Calculated properties

compound  space group  system  functional  remark  result  measured
ordered CaZn0.75Cd0.25Si  Imm2  -  DFT-PBEsol  -  formation energy -0.44 eV atom⁻¹  -
Sr2LaTaO6  R-3  constrained to the Ca2LaTaO6 lattice  SevenNet-0 (machine-learned potential)  without LO-TO splitting  top zone-centre optical mode 795 cm⁻¹  -
CsMg2Cd2P3  P4mm  -  DFT-PBEsol  -  hole conductivity effective mass (directional harmonic mean) 0.498 m0; Hill shear modulus 19.96 GPa; isotropic Young's modulus in the Voigt–Reuss–Hill (VRH) scheme 49.82 GPa; second-order elastic constant C11 88.89 GPa; second-order elastic constant C12 18.18 GPa  -
CdHBr  P1  -  WC  -  theoretical VBM–CBM gap 1.90 eV  -
magnesium germanium arsenide  I-42d  -  PET-MAD-S 1.6 (machine-learned potential)  -  formation energy -0.35 eV atom⁻¹  -
BaFeZnF6  P312  -  rMS-RPBEl  -  volume per atom 16.7 Å3/atom  -
MgVO2  C2/m  -  PBEsol+U  -  max. atomic spin moment ms 2.606 μ_B  -
ordered CdS0.6Te0.4  I-4m2  -0.75% [001] uniaxial strain  DFT-r2SCAN  -  lowest zone-centre optic mode frequency (negative when imaginary) 28.31 cm⁻¹  -
Zr4BiAs3Se4  Cm  -  AM05  -  density of states N(E) averaged over approximately EF ± 0.4 eV 0.223 states/eV per atom  -
TaVGe  Imma  -  r2SCAN+SOC  -  volume per atom 15.0 Å3/atom  -
ordered Ga0.5Al0.5As  Pmn21  -  DFT-PBEsol  -  lowest zone-centre optic mode frequency (negative when imaginary) 58.75 cm⁻¹; κl,avg (300 K) 29.78 W/(m K); average κL at room temperature (isotopically pure) 30.13 W/(m K)  Ga0.5Al0.5As (alloy, F-43m): thermal conductivity = 11 W/(m K) (alloy)
MgTiAu4  Cmmm  -  rMS-RPBEl  -  density of states N(E) averaged over approximately EF ± 0.2 eV 0.346 states/eV per atom  -
ScSbTi4O11  Cm  -  DFT-r2SCAN  -  volume per atom 12.0 Å3/atom  -
Sc2HfN3  Immm  -  PET-OMAD-S (machine-learned potential)  -  bulk modulus K 211 GPa  -
Ta8Co3C  P422  -  r2SCAN+rVV10  -  density of states N(E) averaged over approximately EF ± 0.4 eV 0.774 states/eV per atom  -
EuSn2  P-3m1  -  DFT-r2SCAN  doubtful: it relaxed to a cell whose proportions differ from the given one's by over 8%  density of states N(E) averaged over approximately EF ± 0.4 eV 0.797 states/eV per atom; spin polarization near EF 89.98 %; ω_max(Γ) of the simulation cell 157.5 cm⁻¹; max. atomic spin moment ms 6.962 μ_B  -
FeCoNi3  Cm  -  DFT (LDA)  -  density of states N(E) averaged over approximately EF ± 0.4 eV 1.228 states/eV per atom; spin polarization near EF -52.48 %; max. atomic spin moment ms 2.471 μ_B  -
MgPb2I6  C2/m  +3% uniaxial strain along [010], other dimensions held  rVV10  without LO-TO splitting  top zone-centre optical mode 195 cm⁻¹  -
ordered Ba0.5Sr0.5Y2O4  F-43m  -  SevenNet-l3i5 (machine-learned potential)  -  bulk modulus K 105 GPa  -
lanthanum(III) selenide  Fddd  -  DFT-HSE06  -  volume per atom 35.2 Å3/atom  -
GaAlPSb  Pmm2  -  DFT-PBEsol  -  volume per atom 24.3 Å3/atom  -
ordered Mg0.5Hg0.5SiAs2  I-4  -  DFT-HSE06  -  theoretical VBM–CBM gap 1.48 eV  -
fluorite thorium dioxide  -  at 12 GPa  DFT-PBEsol  -  volume per atom 13.6 Å3/atom  ThO2 (Fm-3m) at ambient pressure: volume = 14.63 Å³/atom (diffraction)
ScMo5  C2/m  biaxial ε∥ = -1.5%, (001) plane  DFT-r2SCAN  without LO-TO splitting  top zone-centre optical mode 303 cm⁻¹  -